First-principles data

Q: What does r2SCAN meta-GGA give for Ba3SnS4 (No. 25) (at 2 gigapascals) (remark: doubtful)?
A: The ⟨ε∞⟩ is 6.369 and the direction-averaged n(0) is 2.524.

Q: What does DFT-LDA give for BaPbWO6 (P312)?
A: The ⟨ε∞⟩ is 5.013 and the direction-averaged n(0) is 2.239.

Task: estimate the SOGGA result for Tl2ZrCl4IBr (No. 8).
Answer: ⟨ε∞⟩ 4.328 and direction-averaged n(0) 2.080

Q: What does r2SCAN+D4 give for Mg2ZnO3 (No. 9)?
A: The ⟨ε∞⟩ is 3.214 and the direction-averaged n(0) is 1.793.

Q: What does DFT (PBEsol) give for MgSnPAs (I212121) (remark: doubtful)?
A: The ⟨ε∞⟩ is 10.62, the lattice thermal conductivity at room temperature, averaged over x, y and z is 9.184 W/(m K), the isotopically pure lattice thermal conductivity κ_pure at room temperature, averaged over x, y and z is 9.392 W/(m K) and the direction-averaged n(0) is 3.259.

Task: estimate the DFT (PBEsol) result for cubic calcium metagermanate perovskite (No. 221) (remark: doubtful).
Answer: ⟨ε∞⟩ 4.426 and direction-averaged n(0) 2.104

Q: What does AK13 give for TiSi3C4 (P-4m2)?
A: The ⟨ε∞⟩ is 8.509 and the direction-averaged n(0) is 2.917.

Q: What does r2SCAN+D4 give for SbAsN6 (No. 146) (remark: doubtful)?
A: The ⟨ε∞⟩ is 8.742 and the direction-averaged n(0) is 2.957.

In the lab, Bi2O2Se (I4/mmm) shows an electronic permittivity of 13.3 (single crystal, in the basal plane, infrared reflectivity fit).
Task: estimate the DFT (PBEsol) result for Bi2O2Se (Immm) (remark: doubtful).
Answer: ⟨ε∞⟩ 10.18 and direction-averaged n(0) 3.191

Q: What does r2SCAN+D3(BJ) give for BaCdF4 (No. 63) (constrained to the BaMgF4 lattice)?
A: The ⟨ε∞⟩ is 2.629 and the direction-averaged n(0) is 1.621.

Task: estimate the r2SCAN meta-GGA result for BaSr3SbBr5 (No. 44).
Answer: ⟨ε∞⟩ 3.858 and direction-averaged n(0) 1.964

Task: estimate the DFT (PBEsol) result for SrPbSe2 (No. 12) (constrained to the SrSnSe2 lattice) (remark: doubtful).
Answer: ⟨ε∞⟩ 13.49 and direction-averaged n(0) 3.673

Q: What does r2SCAN meta-GGA give for Sr2MgP2 (No. 36)?
A: The ⟨ε∞⟩ is 6.854 and the direction-averaged n(0) is 2.618.

Task: estimate the r2SCAN meta-GGA result for CuAg2C3N3Se3 (Cm).
Answer: ⟨ε∞⟩ 3.811 and direction-averaged n(0) 1.952

Task: estimate the r2SCAN meta-GGA result for CdHgC4N4Se3S (No. 1).
Answer: ⟨ε∞⟩ 3.520 and direction-averaged n(0) 1.876

Q: What does r2SCAN+D3(BJ)-ATM give for SrZn2F6 (No. 12)?
A: The ⟨ε∞⟩ is 2.150 and the direction-averaged n(0) is 1.466.

Q: What does r2SCAN+D3(BJ) give for Ca2AgAlS4 (No. 121)?
A: The ⟨ε∞⟩ is 4.282, the direction-averaged n(0) is 2.069 and the extraordinary minus ordinary refractive index is -0.074.

In experiments on GeO2 (P42/mnm), the electronic permittivity is 4.1 (in the basal plane). In experiments on GeO2 (hexagonal, P3121), the size of the birefringence is 0.04. In experiments on GeO2 (quartz, P3121), the refractive index is 1.735.
Task: estimate the r2SCAN meta-GGA result for pyrite-type germanium dioxide.
Answer: ⟨ε∞⟩ 4.867, direction-averaged n(0) 2.206 and extraordinary minus ordinary refractive index 0.000

Q: What does AK13 give for Ba2GaNbO6 (No. 225)?
A: The ⟨ε∞⟩ is 4.641, the direction-averaged n(0) is 2.154 and the extraordinary minus ordinary refractive index is 0.000.

Q: What does r2SCAN+D4 give for RbLiCdS2 (I-4m2)?
A: The ⟨ε∞⟩ is 4.094, the direction-averaged n(0) is 2.023 and the extraordinary minus ordinary refractive index is -0.152.

Q: What does r2SCAN+D3(BJ)-ATM give for Na3Ag2AuF6 (No. 12)?
A: The ⟨ε∞⟩ is 3.215 and the direction-averaged n(0) is 1.793.

Task: estimate the DFT (PBEsol) result for KAgZn3SO3 (No. 8) (remark: doubtful).
Answer: ⟨ε∞⟩ 5.485 and direction-averaged n(0) 2.342

Task: estimate the r2SCAN+D3(BJ)-ATM result for ZnCdSn3O8 (No. 8) ([010] axis strained uniaxially by +1.5%).
Answer: ⟨ε∞⟩ 3.979 and direction-averaged n(0) 1.995

Q: What does DFT (PBEsol) give for Rb4ZnSb2 (No. 166) (remark: doubtful)?
A: The ⟨ε∞⟩ is 5.254 and the direction-averaged n(0) is 2.292.